* C6H15N3O7 (P21), at 2 GPa: r²SCAN+D3(BJ) calculated smallest direct gap 4.158 eV
* mercurous azide (HgN3) (P2_1/c, no. 14), under 1 GPa pressure: B1WC calculated smallest direct gap 3.499 eV
* Cu2In2Te3S (C2, no. 5), uniaxial [001] strain of +0.8%: DFT-HSE06 calculated smallest direct gap 1.024 eV, energy relative to the unstrained cell 0.159 meV/atom, uniaxial stress, positive in tension 0.225 GPa
* SnPtS2Se2 (Pm): evGW0@PBEsol calculated smallest direct gap 1.087 eV
* CS2 (Pnma), at 2 GPa: rVV10 calculated smallest direct gap 2.363 eV
* W2RuCo2Si4 (P3m1, no. 156): HSE03+SOC calculated smallest direct gap 1.030 eV
* MgHg2S3 (Cc, no. 9): DFT-PBEsol calculated smallest direct gap 0.616 eV
* C6H8N2O4S (P2_1/m, no. 11): rev-vdW-DF2 calculated smallest direct gap 3.577 eV
* Y3GaAl3P7 (R3m, no. 160), with the lattice vectors of In3GaAl3P7: evGW0@r²SCAN calculated smallest direct gap 1.835 eV
* C16H16N2S4 (P-1, no. 2), under 2 GPa pressure: DD-RSH-CAM calculated smallest direct gap 3.984 eV
* Ca3SiO (Imma, no. 74), biaxially strained by -3% in the (010) plane: DFT-HSE06 calculated smallest direct gap 0.292 eV; vs measured: unstrained Ca3SiO (Imma): band gap 0.87 eV (powder, diffuse reflectance)
* LuHf2NbO8 (I-4m2, no. 119): LMBJ calculated smallest direct gap 3.430 eV
* Tl4CdHgSi2Se8 (P-42m, no. 111), with the lattice vectors of Tl4CdHgSi2Te8: SOGGA11-X calculated smallest direct gap 3.240 eV, median energy of the optical transitions 6.597 eV
* 2H-barium nickelate, biaxially strained by +2% in the (0001) plane: MN15-L calculated smallest direct gap 1.913 eV
* InGa4PAs4 (R3m, no. 160), under 2 GPa pressure: PBEsol+D3(BJ) calculated smallest direct gap 0.307 eV
* Ba4Zr3O10 (I4/mmm, no. 139): DFT-HSE06 calculated smallest direct gap 4.896 eV